Computed values

[r2SCAN+D3(BJ)-ATM] AlCuPt2 (P4/mmm, No. 123), substitutional Ga impurity at the Cu site, site fraction 1/8: density of states within about 0.4 eV of the Fermi energy = 0.209 states/eV per atom
[r2SCAN+rVV10] IrAg2Zn5 (C2/m), Fe substituting for Ir, 1 in 4: density of states within about 0.4 eV of the Fermi energy = 0.287 states/eV per atom, spin polarisation near the Fermi level = -1.76 %, largest atomic spin magnetic moment = 2.727 μB
[r2SCAN+SOC] Cu9YMg2 (C2/m, No. 12), neutral Cu antisite on the Mg site, calculated in a cell of 36 atoms: density of states within about 0.4 eV of the Fermi energy = 0.401 states/eV per atom
[LDA] VTaHf (P3m1, No. 156): density of states within about 0.4 eV of the Fermi energy = 1.454 states/eV per atom, largest atomic spin magnetic moment = 0.000 μB
[HSE06] Nb4O5 (P42/nmc, No. 137), substitutional N impurity at the O site (site 1 of 2), site fraction 1/20: density of states within about 0.4 eV of the Fermi energy = 0.203 states/eV per atom
[PBEsol] Zr3GeN2 (P63/mmc, No. 194), substitutional Nb impurity at the Zr site (3-fold site), site fraction 1/18: density of states within about 0.4 eV of the Fermi energy = 0.343 states/eV per atom
[HSE06] Mo3TaTi4C6 (P1, No. 1): density of states within about 0.4 eV of the Fermi energy = 0.310 states/eV per atom, excess enthalpy over a mechanical mixture of C2/m Ti2Ta2C3 and C2/m Ti2Mo2C3 = 0.604 meV atom⁻¹
[HSE06] Rh2CuAl (Fm-3m), Zn substituting for Cu, 1 in 8: density of states within about 0.4 eV of the Fermi energy = 0.465 states/eV per atom
[PBEsol] Sc5SeS4 (R-3m, No. 166): density of states within about 0.4 eV of the Fermi energy = 0.537 states/eV per atom
[HSE06] IrMg4Ca (Pmma, No. 51), substitutional Mn impurity at the Ir site, site fraction 1/4: density of states within about 0.4 eV of the Fermi energy = 0.457 states/eV per atom, spin polarisation near the Fermi level = -4.48 %, total spin moment per cell = 3.912 μB, largest atomic spin magnetic moment = 4.517 μB
[r2SCAN] δ′-NbN (P63/mmc, No. 194), substitutional Sb impurity at the Nb site, site fraction 1/18: density of states within about 0.4 eV of the Fermi energy = 0.222 states/eV per atom
[PBEsol] Mn4Co5Ni (P4/mmm): density of states within about 0.4 eV of the Fermi energy = 1.214 states/eV per atom, spin polarisation near the Fermi level = 17.21 %, modulus of rigidity (Hill average) = 88.83 GPa, aggregate Young's modulus Y (VRH) = 229.6 GPa, second-order elastic constant C11 = 255.2 GPa, second-order elastic constant C12 = 163.7 GPa
[SCAN+rVV10] Hf8C3N2 (C2/m, No. 12), neutral C-site vacancy (site 2 of 2), calculated in a cell of 26 atoms: density of states within about 0.4 eV of the Fermi energy = 0.499 states/eV per atom
[PBEsol] Cu2SrSi2 (I4/mmm, No. 139), substitutional Pt impurity at the Cu site, site fraction 1/10: density of states within about 0.4 eV of the Fermi energy = 0.356 states/eV per atom
[rev-vdW-DF2] TiZrSn2S4Se4 (P-1, No. 2): density of states within about 0.4 eV of the Fermi energy = 0.274 states/eV per atom, excess enthalpy over a mechanical mixture of C2/m SnZrS2Se2 and C2/m SnTiS2Se2 = 3.772 meV atom⁻¹
[GAM] Ta4BaO6 (P4/mmm, No. 123), substitutional Sr impurity at the Ba site, site fraction 1/4: density of states within about 0.4 eV of the Fermi energy = 0.206 states/eV per atom
[HSE06] Ti4MgN5 (Immm, No. 71): density of states within about 0.4 eV of the Fermi energy = 0.240 states/eV per atom
[r2SCAN] Ag3SiTe4 (Pmn21, No. 31): density of states within about 0.4 eV of the Fermi energy = 0.522 states/eV per atom
[HSE06] InSc2S4 (I41/amd, No. 141), substitutional Se impurity at the S site, site fraction 1/16: density of states within about 0.4 eV of the Fermi energy = 0.098 states/eV per atom
[PBEsol] Sn3Pt12Sc (P4/mmm, No. 123): density of states within about 0.4 eV of the Fermi energy = 0.425 states/eV per atom
[r2SCAN] V6AlGe (Pm-3), Ga substituting for Ge, 1 in 4: density of states within about 0.4 eV of the Fermi energy = 1.190 states/eV per atom, spin polarisation near the Fermi level = -17.22 %, total spin moment per cell = 10.65 μB, largest atomic spin magnetic moment = 0.403 μB
[HSE06] Al3ZnRu2 (P4/mmm, No. 123), substitutional Ag impurity at the Zn site, site fraction 1/4 (remark: doubtful): density of states within about 0.4 eV of the Fermi energy = 0.208 states/eV per atom
[MS-PBEl] tetragonal Fe2B (I4/mcm, No. 140): density of states within about 0.4 eV of the Fermi energy = 0.537 states/eV per atom, spin polarisation near the Fermi level = -26.70 %, largest atomic spin magnetic moment = 2.273 μB; vs measured: ordered moment = 1.9 μB (tetragonal CuAl2-type, for Fe)
[rVV10] VMoW2Se8 (Pmm2, No. 25), neutral W-site vacancy (site 2 of 2), calculated in a cell of 24 atoms: density of states within about 0.4 eV of the Fermi energy = 0.672 states/eV per atom